Calculated properties

cubic europium(II) titanate (space group Pm-3m, #221), +2.4% biaxial strain in the (110) plane
functional: GGA-PBEsol
mean atomic volume: 12.0 Å³/atom
measured: unstrained EuTiO3 (Pm-3m): volume = 11.91 Å³/atom (diffraction)

hexagonal sodium lithium sulfide (NaLiS2) (space group P63/mmc, #194)
functional: RPBE
mean atomic volume: 21.0 Å³/atom

SnWO5 (space group I4mm)
functional: r2SCAN meta-GGA
mean atomic volume: 18.5 Å³/atom

trigonal InGa3Se2S2 (space group P3m1, #156), +3% biaxial strain in the (0001) plane
functional: DFT-LDA
mean atomic volume: 24.2 Å³/atom

hexagonal boron monoarsenide (space group P63/mmc, #194)
functional: GFN1-xTB (tight binding)
mean atomic volume: 17.2 Å³/atom
measured: BAs (F-43m): volume = 13.63 Å³/atom (diffraction)

tetragonal Ti-Ru-Al compound Ti2RuAl3 (space group I-4m2, #119), -1.2% biaxial strain in the (001) plane
functional: PET-OMat-S (machine-learned potential)
mean atomic volume: 15.5 Å³/atom

hexagonal nickel aluminum silicide (Ni7Al2Si2) (space group P-6m2, #187)
functional: MACE-MPA-0 (machine-learned potential)
mean atomic volume: 12.0 Å³/atom

rhombohedral zirconium molybdenum carbide (Zr4MoC5) (space group R-3m, #166), +1.6% uniaxial strain along [0001]
functional: PET-OMAD-S (machine-learned potential)
mean atomic volume: 12.2 Å³/atom

thorianite (thorium(IV) oxide)
functional: GGA-PBEsol
mean atomic volume: 14.3 Å³/atom
measured: volume = 14.63 Å³/atom (diffraction)

Na3As-type trisodium antimonide
functional: PBE+D3(BJ)
mean atomic volume: 28.0 Å³/atom
measured: volume = 29.48 Å³/atom (diffraction)

rhombohedral LaOF (space group R-3m)
functional: CHGNet 0.3.0+D3(BJ) (machine-learned potential)
mean atomic volume: 15.8 Å³/atom
measured: volume = 15.96 Å³/atom (diffraction)

tetragonal baria (space group P4/nmm, #129)
functional: SevenNet-0 (machine-learned potential)
mean atomic volume: 22.3 Å³/atom